Simulation summary

monoclinic C₁₄H₁₀Br₂ [P2₁/c] by GW (G0W0 from PBE) -> calculated direct gap E_g,dir 5.772 eV
tetragonal Pb₂HfSnO₆ [P4/mmm] by HSE06 -> calculated direct gap E_g,dir 3.653 eV, median photon energy of the optical transitions 7.424 eV
triclinic C₂₄H₁₀F₂₄N₁₀Rh₂ [P-1] by HISS -> calculated direct gap E_g,dir 5.260 eV
triclinic C₁₆H₂₄Cl₂N₂O₄ [P-1], ε_biax = +2% in the (001) plane by HSE06+D3 -> calculated direct gap E_g,dir 2.598 eV, strain energy 0.064 meV per atom, mean in-plane stress σ_∥ (positive = tensile) 0.339 GPa
tetragonal Mg₃BN₃ [P4/mmm], ε_biax = -1% in the (001) plane by PBEsol -> calculated direct gap E_g,dir 0.454 eV
SrTaNO2 [Ima2], -4.5% biaxial strain in the (001) plane, other dimensions held by GW (G0W0 from PBEsol) -> calculated direct gap E_g,dir 2.004 eV [expt.: unstrained SrTaNO2 (tetragonal perovskite, I4/mcm): band gap = 2.1 eV (powder, diffuse reflectance)]
epsilon-FeSi [P2₁3], -1.5% uniaxial strain parallel to [110] by r²SCAN -> calculated direct gap E_g,dir 0.317 eV [expt.: unstrained FeSi (cubic FeSi (B20), P213): smallest direct gap = 0.07 eV (single crystal, 7 K, spectroscopic ellipsometry)]
orthorhombic La₃TaS₇ [Cmcm], ε_biax = +1% in the (001) plane by M06-2X -> calculated direct gap E_g,dir 4.467 eV
monoclinic C₁₃H₁₁Br₂N₂Sb [Cm], under biaxial strain of +2% in the (001) plane, other dimensions fixed by HSE06 -> calculated direct gap E_g,dir 3.003 eV, strain energy 0.329 meV per atom, mean in-plane stress σ_∥ (positive = tensile) 0.199 GPa
monoclinic LuI₃O₉ [P2₁/c], fixed EuI₃O₉ cell by revPBE0 -> calculated direct gap E_g,dir 5.356 eV
tetragonal CaH₂ [P4₂/mnm] by r2SCAN+D3(BJ) -> calculated direct gap E_g,dir 3.255 eV
monoclinic In₂HfBr₂I₄ [C2/m], ε_biax = -3% in the (100) plane by HSE06 -> calculated direct gap E_g,dir 2.855 eV, hole effective mass (harmonic mean over directions) 0.703 mₑ, strain energy 4.683 meV per atom, mean in-plane stress σ_∥ (positive = tensile) -0.661 GPa